Formula  Symmetry  Case  Method  Remark  Result  experimental value
NaLiB2C2  #194  -  r²SCAN  -  mass density 2.46 g cm⁻³; signed distance to the hull of all other phases (positive above) 18 meV atom⁻¹; cohesive energy (E_coh) 5.32 eV atom⁻¹  -
beta-WSi2  -  -  r2SCAN, at 300 K with vibrations  -  equilibrium volume at 300 K (r2SCAN + phonons) 13.45 Å³ per atom  WSi2 (I4/mmm): volume = 13.48 Å³/atom (diffraction)
Cs2Ba3O  #59  -  r²SCAN  -  mass density 2.62 g cm⁻³; signed distance to the hull of all other phases (positive above) 90 meV atom⁻¹; cohesive energy (E_coh) 2.56 eV atom⁻¹; density of states at the Fermi level 1.04 per eV per atom  -
InS  P63mc  -  r2SCAN+rVV10  -  total (electronic + ionic) dielectric constant 9  -
MgPtH2  #166  -  r²SCAN  -  total magnetic moment per atom 0.0 μB/atom  -
galaxite (MnAl2O4)  -  temperature: 300  Boltzmann equation in r2SCAN+U  without scattering by spins  orientation-averaged phonon thermal conductivity at T = 300 K from r²SCAN+U Boltzmann transport calculations 18.80 W/(m·K); lowest directional κ_L at 300 K (r²SCAN+U) 18.8 W/(m·K); lattice thermal conductivity anisotropy κ_max/κ_min at 300 K (r2SCAN+U, BTE) 1.00  -
NaCa2GdFe4Ti8O24  #25  -  HSE06, on the structure from r2SCAN+U, of the electrons alone, at long wavelengths  -  birefringence magnitude 0.158; index of refraction (n) 2.354  -
Dy2LuPbB  #123  -  r2SCAN, with independent particles  -  k_film(365 nm) 3.11; film RI at 365 nm 3.25  -
NO2F (101)  #63  -  r2SCAN+rVV10  -  γ_surf 0.1 J/m2  -
HgCd2ZnSb4  #4  temperature: 300  derived from AMSET without the carriers' screening of phonons (r2SCAN's bands fitted to HSE06's, with spin-orbit coupling), and from the phonons' Boltzmann equation (r2SCAN)  -  dimensionless figure of merit at 600 K, optimized over hole concentration, with the phonon thermal conductivity scaled from 300 K 1.57  -
Ruddlesden-Popper Ba2SnO4  #139  bands: hse06, direction: fastest, kelvin: 300, field: 100, length: 50  ensemble Monte Carlo (on r2SCAN's valleys corrected by HSE06)  -  electron drift mobility in the field direction from Monte Carlo simulation 82 cm² V⁻¹ s⁻¹  -
Ce2AuP2O  #2  -  r²SCAN  -  V/N 20 Å³ per atom  Ce2AuP2O (C2/m): volume = 20.25 Å³/atom (293 K, diffraction)
ordered CuIn1.5Ga0.5  #115  -  r²SCAN  -  rms group velocity of electrons at the Fermi energy 12.42 10⁵ m/s; a-axis plasma frequency 8.10 eV; b-axis plasma frequency 8.10 eV; ω_p,c 7.84 eV  -
Mg2PdSb  #216  -  r²SCAN  -  total magnetic moment per atom 0.0 μB/atom  -
Sr2AlRhO6 (10-10)  #186  -  r²SCAN  -  γ_surf 1.0 J/m2  -
Bi3As  #166  -  r2SCAN, intrinsic part, bands filled at 300 K  -  r2SCAN spin Hall conductivity with spin polarization parallel to the spin current 177 ħ/e S/cm; σ_SH (r2SCAN) 909 ħ/e S/cm  -
Mo2AsTe4  #166  -  HSE  -  calculated electronic band gap 0.9 eV  -
TaRh2GaGe4  P-4n2  -  GGA-PBEsol  -  ΔE_f -0.4 eV atom⁻¹  -
skippenite (Bi2TeSe2)  R-3m  -  r²SCAN  -  V/N 32 Å³ per atom  volume = 29.43 Å³/atom (diffraction)
SrPa2O6  #164  -  HSE  -  total magnetic moment per atom 0.0 μB/atom  -
LiCa3Al6O12  #35  -  r²SCAN  -  rigidity modulus 28 GPa; modulus of elasticity in tension 69 GPa  -
Au5Sn6  #12  -  r²SCAN  -  bulk elastic modulus 58 GPa  -
romarchite (SnO)  -  -  GGA-PBEsol  -  bulk elastic modulus 41 GPa  bulk modulus = 35 GPa (powder, energy-dispersive X-ray diffraction under pressure)
SnSe2  #122  temperature: 900, bands: hse06, carriers: holes, doping: 19  strained cells' stresses (r2SCAN)  -  longitudinal elastic modulus (AMSET input) 24 GPa  -